Calculated properties

Within PET-OMAD-S (machine-learned potential), SiGeO$_4$ (space group C222$_1$) is found to have a transverse speed of sound in a polycrystal of 3.030 km/s and an elastic Debye temperature of 399.1 K.
CaHfGa (space group P4/nmm) was studied in DFT-HSE06, where its density of states within about 0.2 eV of the Fermi level equals 0.367 states/eV per atom, its shear modulus (Hill average) equals 27.54 GPa, its Young's modulus (Hill average) equals 70.11 GPa, its elastic constant C11 equals 110.3 GPa, its elastic constant C12 equals 6.85 GPa and its elastic constant C13 equals 38.04 GPa.
KAgAl$_2$S$_4$ (space group I$\bar{4}$2m) was studied in LAK (remark: doubtful: it includes the strain energy of another functional's geometry), where its formation energy equals -1.15 eV/atom.
Within PET-OMat-S (machine-learned potential), Al5PN2Sb2 (space group Imm2) is found to have a shear modulus (Hill average) of 30.58 GPa, a Young's modulus (Hill average) of 81.95 GPa, a Poisson's ratio (Hill average) of 0.340, a longitudinal speed of sound in a polycrystal of 5.677 km/s, a transverse speed of sound in a polycrystal of 2.795 km/s and an elastic Debye temperature of 352.9 K.
Within r2SCAN+D3(BJ)-ATM, SiGeN$_2$O (space group P1) is found to have a volume of 12.1 Å³/atom.
Within MACE-MPA-0 (machine-learned potential), ScCuS2 (space group P-421m) is found to have a volume of 17.8 Å³/atom. In experiments on ScCuS2 (P3m1), the volume is 18.40 Å³/atom (diffraction).
MnCoSi$_4$ (space group P4/mmm) was studied in DFT-HSE06, where its lowest optical phonon at the zone centre (negative if imaginary) equals 107.7 cm⁻¹.
Within DFT-HSE06, Zr$_4$Pt$_2$CN (space group P$\bar{3}$m1) is found to have a volume of 15.9 Å³/atom.
CoPt2Al4 (space group R-3m) (+2.4% biaxial strain in the (0001) plane) was studied in DFT-HSE06, where its volume equals 14.9 Å³/atom.
HfO2 (space group Pa-3) was studied in DFT-HSE06, where its volume equals 11.5 Å³/atom. In the lab, HfO2 (P21/c) shows a volume of 11.53 Å³/atom (diffraction).
Within optB86b-vdW, Heusler ScCo$_2$Sn is found to have a lowest optical phonon at the zone centre (negative if imaginary) of 182.4 cm⁻¹.
TiNbAs (space group P4/nmm) (on the lattice of ScNbAs) was studied in DFT-r2SCAN, where its resistivity times mean free path, ρλ (along c) equals 19.83 10⁻¹⁶ Ω m².
Within DFT-r2SCAN, CuAl2-type CuIn$_2$ is found to have a volume of 19.5 Å³/atom.
Within DFT-HSE06, InFeB2O6 (space group R-3) (+2% uniaxial strain along [11-20]) (remark: not the ground state) is found to have a largest spin moment on one atom of 4.244 μB, an energy relative to the unstrained cell of 3.303 meV/atom and a uniaxial stress, positive in tension of 5.468 GPa.
chalcopyrite AgAlS2 (space group I-42d) (+1.2% biaxial strain in the (001) plane) was studied in DFT-HSE06, where its computed smallest direct gap equals 3.174 eV, its energy relative to the unstrained cell equals 0.742 meV/atom and its mean in-plane stress, positive in tension equals 0.770 GPa. In experiments on unstrained AgAlS2 (chalcopyrite, I-42d), the band gap is 3.13 eV.
HfCu$_3$Se$_2$S$_2$ (space group Cmm2) was studied in PET-MAD-S 1.6 (machine-learned potential), where its shear modulus (Hill average) equals 17.94 GPa, its Young's modulus (Hill average) equals 45.54 GPa, its highest zone-centre vibration of the computed cell equals 376.1 cm⁻¹, its energy of mixing from HfCu3S4 and HfCu3Se4 in the P-43m structure equals -7.935 meV/atom, its Poisson's ratio (Hill average) equals 0.269 and its longitudinal speed of sound in a polycrystal equals 3.191 km/s.